Calculations on orthorhombic Ga2Ru in Fddd, #70 with DFT-HSE06 yield a computed smallest direct gap of 1.518 eV.
With DFT-HSE06, we obtain for tetragonal Zn2AcPN4 in I-42m, #121 (+2.25% (100) biaxial strain) a computed smallest direct gap of 2.933 eV.
With DFT-HSE06, we obtain for B2PSb in R3m (-1% uniaxial strain along [11-20]) a computed smallest direct gap of 1.734 eV.
Calculations on ZnCdAl2Br8 in P1 with r2SCAN+D3(BJ) yield a computed smallest direct gap of 3.437 eV.
With N12, we obtain for rhombohedral BSe in R-3m, #166 (under 0.5 GPa pressure) a computed smallest direct gap of 2.901 eV.
In the lab, Cu3N (Pm-3m) shows a smallest direct gap of 2.15 eV (film, direct, activated reactive evaporation). Calculations on Cu3N in Pm-3m (+0.8% biaxial strain in the (110) plane) with HISS yield a computed smallest direct gap of 2.029 eV, an energy relative to the unstrained cell of 0.948 meV/atom and a mean in-plane stress, positive in tension of 1.364 GPa.
Calculations on rhombohedral CsNCO in R3m, #160 with PBE0 yield a computed smallest direct gap of 6.523 eV.
With HSE12, we obtain for rhombohedral GaCdSbS in R3m, #160 a computed smallest direct gap of 1.191 eV.
Calculations on Zn2SCl2 in P-3m1 with rVV10 yield a computed smallest direct gap of 1.848 eV.
Calculations on half-Heusler GaPtTa with WC yield a computed smallest direct gap of 0.974 eV.
When unstrained TeO2 (alpha-TeO2 (paratellurite), P41212) is measured, the smallest direct gap is 3.79 eV (powder, diffuse reflectance spectroscopy). Calculations on α-TeO2 in P4_12_12, #92 (-3% (110) biaxial strain) with HISS yield a computed smallest direct gap of 4.747 eV.
Measurements on Bi2Cs3Br9 (P-3m1) find an optical gap of 2.84 eV (at the exciton peak, at room temperature, by spectroscopic ellipsometry, on a single crystal). With DD-r2SCANH, we obtain for vacancy-ordered layered perovskite Bi2Cs3Br9 (-1.5% (0001) biaxial strain) a computed smallest direct gap of 4.362 eV.
With DFT-HSE06, we obtain for Ba2YK5S6 in C2/m a computed smallest direct gap of 2.171 eV.
In the lab, unstrained Si3N4 (cubic spinel, Fd-3m) shows a band gap of 4.8 eV (powder, soft X-ray absorption and emission spectroscopy). Calculations on β-Si3N4 (under uniaxial strain of +1% in the [0001] direction) with DFT-HSE06 yield a computed smallest direct gap of 5.878 eV.
In experiments on ZnO (wurtzite, P63mc), the band gap is 3.2 eV. Calculations on trigonal ZnO in P3m1, #156 with DFT-HSE06 yield a computed smallest direct gap of 2.457 eV.
With DFT-r2SCAN, we obtain for orthorhombic AlGa5P4Sb2 in Pmm2, #25 (-0.75% (001) biaxial strain) a computed smallest direct gap of 0.722 eV.